Calculated properties

With vdW-DF-cx, we obtain for SrCaSi in Pnma an average volume per atom of 29.4 Å³/atom. As measured, it has a volume of 30.63 Å³/atom (diffraction). Calculations on α-AlF3 in R-3c (temperature: 300, grain: 20) with DFT-r2SCAN yield a largest eigenvalue of κ$_{lat}$ (r2SCAN, phonon BTE, T = 300 K) of 25.51 W/mK, a directionally averaged lattice thermal conductivity κ$_l$ at 300 K for a monoisotopic composition (Peierls–Boltzmann equation, r2SCAN) of 20.66 W/mK, a fractional four-phonon contribution to the inverse lifetime of heat-carrying phonons at 300 K from Boltzmann transport theory at the r2SCAN level of 7.0 %, a κ-weighted median phonon MFP (r2SCAN, BTE, 300 K) of 12.6 nm, an a-axis lattice thermal conductivity at 300 K (r2SCAN, phonon BTE) of 18.24 W/mK and a b-axis κ$_l$ at T = 300 K obtained by solving the BTE with the r²SCAN functional of 18.24 W/mK. In the lab, AlF3 (phase not stated) shows a thermal conductivity of 0.31 W/(m K) (cross-plane, 0.194-0.544 um film on sapphire). With DFT-r2SCAN, we obtain for Hf$_3$AlN in Cmcm an average volume per atom of 16.6 Å³/atom. With HSE06+D3, we obtain for cerussite (lead(II) carbonate) a total magnetic moment per atom of 0.00 Bohr magnetons per atom. Calculations on the (110) surface of L12 TiZn3 in Pm-3m with DFT-r2SCAN yield a WF of 4.10 eV. With HSE06+D3, we obtain for Ca(OH)I in P6$_3$mc a calculated E$_{gap}$ of 4.51 eV. With r2SCAN+rVV10, we obtain for InAsSe in Pnma a largest eigenvalue of κ$_{lat}$ (r2SCAN, phonon BTE, T = 300 K) of 10.81 W/mK. With an optimally tuned hybrid with spin-orbit coupling, we obtain for chalcopyrite magnesium germanium diarsenide a calculated E$_{gap}$ of 1.62 eV. Calculations on La2BiO2 in I4/mmm with DFT-r2SCAN yield a ΔH$_f$ of -2.93 eV atom⁻¹. Calculations on RuAsTe in P2$_1$/c with DFT-r2SCAN yield an average volume per atom of 19.9 Å³/atom. With r2SCAN, for the best-conducting or the mean polarisation, we obtain for Nb$_5$Si$_4$ in P4$_1$2$_1$2 (remark: above a zero of ε1 at 2.19 eV that is too damped to count) a first plasmon energy E$_p$ (best-conducting or mean polarisation) of 20.04 eV. With r2SCAN+rVV10, we obtain for Zr$_2$CAs in P6$_3$/mmc a total magnetic moment per atom of 0.00 Bohr magnetons per atom. Calculations on Cu$_2$Ga$_2$Te$_3$Se in C2 with r2SCAN+rVV10 yield a calculated lowest direct bandgap of 0.69 eV. Calculations on ScPtGe in Pnma with DFT-r2SCAN yield an energy width of the hyperbolic regime of 0.00 eV, a chroma C* of 2.1, a lightness L* of 71, a red–green coordinate a* of 2, a colour coordinate b* of -1 and a smallest principal value of ħω_p of 3.42 eV. With DFT-r2SCAN, we obtain for Ca$_2$Si$_5$N$_8$(110) surface in Cc (remark: may be polar) a surface energy of 2.24 J/m2. Calculations on Tl$_2$CdGeTe$_4$ in I$\bar{4}$2m with r2SCAN+rVV10 yield a mass density of 7.24 g/cm^3, an E$_{hull}$ (compound itself excluded from the hull) of -14 meV atom⁻¹ and a cohesive energy of the solid of 2.84 eV atom⁻¹. With the Bethe-Salpeter equation for an X-ray absorption spectrum (on r2SCAN's bands), we obtain for NaSr$_2$AlP$_3$ in C2/m (remark: at one of P's 5 sites) a Bethe–Salpeter P 1s photoabsorption cross section at the lowest-energy peak of 0.25 Mb. With Meep, on r2SCAN, we obtain for Ti2V in I4/mmm a polarization extinction ratio (PER) of the wire grid at 365 nm of 39.7 dB and a wire-grid transmission for the passed polarisation at 365 nm of 64 %. With r2SCAN+rVV10, we obtain for rock-salt zirconium(III) nitride(100) surface a WF of 2.19 eV. Experiment gives ZrN (Fm-3m) a work function of 3.9 eV. Calculations on Y2Ga3Ge in Pmm2 with DFT-r2SCAN yield a total magnetic moment per atom of 0.00 Bohr magnetons per atom. With DFT-r2SCAN, we obtain for NaMn$_2$(PO$_4$)(P$_2$O$_7$) in C2/c a K$_0$ of 88 GPa. With DFT-r2SCAN, we obtain for CuAu-ordered Ga2AsP in P-4m2 a ΔH$_f$ of -0.48 eV atom⁻¹. With DFT-r2SCAN, we obtain for Sr3Ga2As4 in C2/c a total magnetic moment per atom of 0.00 Bohr magnetons per atom. Calculations on AgSnON in Pmc21 with Boltzmann equation in the hybrid HSE06 yield a proportion of lattice thermal conductivity due to interband phonon tunnelling at 300 K (Boltzmann transport, HSE06) of 2.00 %, a HSE06 Boltzmann-transport lattice thermal conductivity anisotropy (highest/lowest direction) at 300 K of 1.78, a HSE06-BTE phonon thermal conductivity at 300 K, minimised over all directions of 4.88 W/mK, an average fractional linewidth Γ/ω at T = 300 K from the HSE06 phonon BTE of 2.17 % and an orientation-averaged phonon thermal conductivity at 300 K calculated with the HSE06 hybrid functional of 7.2 W/mK.